Calculated properties

HSE03+SOC run on NbSeI (001) surface in F-43m, 10.7 Å slab (remark: doubtful: this k-mesh is coarse for a metal) finished: ionisation energy = 5.2 eV
r2SCAN run on scheelite LuPO₄ finished: average volume per atom = 10 Å3/atom; vs lab value: LuPO4 (I41/amd): volume = 11.45 Å³/atom (diffraction)
r2SCAN+SOC run on Sr5Ga2Al3Sn in P-6m2, neutral Al vacancy, 33-atom cell finished: electronic density of states near the Fermi level (within about 0.4 eV) = 0.322 states/eV per atom
r2SCAN run on LiFeO3 in R-3, neutral H interstitial, 40-atom cell finished: net spin magnetic moment per cell = 1 Bohr magnetons, largest local spin magnetic moment μ_spin = 2.508 Bohr magnetons
v2-sregTM run on strontium magnesium tin silicide (SrMg₂SnSi) in I4mm, (100) face, 4.6 Å slab finished: electronic density of states near the Fermi level (within about 0.2 eV) = 0.364 states/eV per atom
r2SCAN run on strontium palladium manganese germanide (SrPdMnGe₂) in I-4m2, (100) face, 6.4 Å slab finished: electronic density of states near the Fermi level (within about 0.2 eV) = 0.476 states/eV per atom, spin polarization P close to the Fermi level = -10.37 %, largest local spin magnetic moment μ_spin = 3.834 Bohr magnetons
LDA run on Sr2SnO4 in Pbam, neutral Sn vacancy, 28-atom cell, from the pure elements (remark: doubtful: it includes the strain energy of another functional's geometry) finished: formation enthalpy = 11.4 eV
SOGGA run on neptunium nickel germanide (NpNi₂Ge₂) in I4/mmm, (100) face, 8.0 Å slab (remark: not the ground state) finished: computed band gap = 0.0 eV
r2SCAN run on wurtzite BP (10-10) surface, 11.0 Å slab finished: surface energy γ = 1.6 J m⁻²
r2SCAN run on intermetallic V₄Mo, slab model of the (0001) surface, film thickness ~9 Å, {111}-oriented with respect to the parent cubic axes, Nb in place of the outermost V finished: electronic density of states near the Fermi level (within about 0.2 eV) = 1.476 states/eV per atom
LDA run on titanium tungsten germanide (Ti₂WGe₂) in P4/mbm finished: electronic density of states near the Fermi level (within about 0.4 eV) = 0.464 states/eV per atom
LDA run on Sc₂O₂ClBr in Pmm2 (remark: doubtful: it includes the strain energy of another functional's geometry) finished: formation energy = -3.2 eV atom⁻¹
HISS run on intermetallic PtPd₆Au in P4/mmm finished: electronic density of states near the Fermi level (within about 0.4 eV) = 0.998 states/eV per atom
LDA run on barium calcium antimonide (BaCaSb) in P4/nmm, (100) face, 12.3 Å slab finished: electronic density of states near the Fermi level (within about 0.2 eV) = 1.195 states/eV per atom
r2SCAN run on ruthenium palladium nickel silicide (Ru₂PdNiSi₄) in Pm finished: average volume per atom = 13 Å3/atom
PBEsol run on intermetallic YAuAgIn in F-43m finished: elastic constant C44 = 45.39 GPa, Poisson's ratio (Voigt–Reuss–Hill average) = 0.371, polycrystalline longitudinal elastic wave velocity vl = 3.619 km/s, polycrystalline shear wave velocity = 1.636 km/s, Debye temperature ΘD from the average sound velocity = 201.3 K